Crystal	Space group	System	experimental value	Method	Remark	top zone-centre optical mode [cm-1]
2H-GaAgO2	-	biaxially strained by -3.6% in the (0001) plane	unstrained GaAgO2 (3-layer polytype, R-3m): highest zone-centre phonon = 674 cm⁻¹ (powder, Raman)	GGA-PBE	without LO-TO splitting	672
Ni2NbZrSi4	Pmmm	-	-	PET-OMat-S (machine-learned potential)	without LO-TO splitting	320
LuCaNa3Se4	P-43m	-	-	SevenNet-l3i5 (machine-learned potential)	without LO-TO splitting	244
SiGe	P3m1	+3.6% biaxial strain in the (0001) plane	Si0.5Ge0.5 (diamond-type random alloy, Fd-3m): highest zone-centre phonon = 490 cm⁻¹ (film, 300 K, Raman scattering)	LDA	without LO-TO splitting	446
2H-Ag	-	-	-	GFN1-xTB (tight binding)	without LO-TO splitting	164
SnZnO3	P2/c	biaxially strained by -2% in the (001) plane	-	GGA-PBE	without LO-TO splitting	672
Ru2GeSi	P21/m	-	-	PET-OMat-S (machine-learned potential)	without LO-TO splitting	384
Ge13C3	Cm	-	-	PET-OMat-S (machine-learned potential)	without LO-TO splitting	610
SnZrSr2O6	C2/m	-	-	MACE-MPA-0 (machine-learned potential)	without LO-TO splitting	716
rock-salt TiC	Fm-3m	-	-	PET-OMat-S (machine-learned potential)	without LO-TO splitting	467
GaCuO2	R3m	-	GaCuO2 (rhombohedral delafossite, R-3m): highest zone-centre phonon = 729 cm⁻¹ (Raman spectroscopy)	SevenNet-l3i5 (machine-learned potential)	without LO-TO splitting	564
MoAs	I41md	at the lattice parameters of TaAs	-	PET-MAD-S 1.6 (machine-learned potential)	without LO-TO splitting	248
Ge3Si3N8	R-3m	-	-	PET-OMat-S+D3(BJ) (machine-learned potential)	without LO-TO splitting	898
AlN	F-43m	-1% biaxial strain in the (111) plane	AlN (F-43m): highest zone-centre phonon = 646 cm⁻¹ (film, infrared spectroscopic ellipsometry)	GGA-PBEsol	without LO-TO splitting	670
Ca2TiRuO6	I4/m	-	-	SevenNet-l3i5 (machine-learned potential)	without LO-TO splitting	770
LiBPbO4	I-4	-	-	GGA-PBEsol	without LO-TO splitting	913
GaP	R-3m	biaxially strained by +0.75% in the (0001) plane	unstrained GaP (zinc blende, F-43m): highest zone-centre phonon = 367.3 cm⁻¹ (300 K, Raman scattering)	GGA-PBEsol	without LO-TO splitting	456
B5P2As2Sb	Imm2	-	-	r²SCAN	without LO-TO splitting	755
chalcopyrite CuGaSe2	I-42d	-	highest zone-centre phonon = 273 cm⁻¹ (chalcopyrite, single crystal, E mode, Raman)	SevenNet-0 (machine-learned potential)	without LO-TO splitting	217
wurtzite MgO	-	-	MgO (rocksalt, Fm-3m): highest zone-centre phonon = 396 cm⁻¹ (single crystal, 300 K, infrared spectroscopic ellipsometry)	GGA-PBE	without LO-TO splitting	516
SnGaCaH	P3m1	-	-	LDA	without LO-TO splitting	1299
AuInAs2	P4/mmm	-	-	GGA-PBEsol	without LO-TO splitting	176
Si2GeSn	P-4m2	(110) in-plane biaxial strain of +1%, no out-of-plane cell relaxation	-	GGA-PBEsol	without LO-TO splitting	369
MoWSe4	-	atomically thin sheet	-	GFN1-xTB (tight binding)	without LO-TO splitting	309
fluorite-type Sn2Pt	-	biaxially strained by -1.6% in the (001) plane	-	PET-OMat-S (machine-learned potential)	without LO-TO splitting	139
In2MgTe4	I-4	at the lattice parameters of CdIn2Te4	-	GGA-PBEsol	without LO-TO splitting	256
Al6PNAs4	Pmm2	-	-	PET-OMat-S (machine-learned potential)	without LO-TO splitting	630
fluorite-type PtAl2	Fm-3m	+2% biaxial strain in the (001) plane, other dimensions held	-	PET-OMAD-S (machine-learned potential)	without LO-TO splitting	283
MoSSe	P63mc	(0001) in-plane biaxial strain of +2.4%, no out-of-plane cell relaxation	MoSSe (Janus 2H-type monolayer, P3m1): highest zone-centre phonon = 441 cm⁻¹ (monolayer, 298 K, Raman)	MACE-MPA-0+D3(BJ) (machine-learned potential)	without LO-TO splitting	413
InCuAg	I4mm	-	-	MACE-MPA-0 (machine-learned potential)	without LO-TO splitting	152
Ti3AlN	Pm-3m	-	-	SevenNet-l3i5 (machine-learned potential)	without LO-TO splitting	508
PdPtSi	F-43m	+1.5% uniaxial deformation along [001]	-	PET-MAD-S 1.6 (machine-learned potential)	without LO-TO splitting	312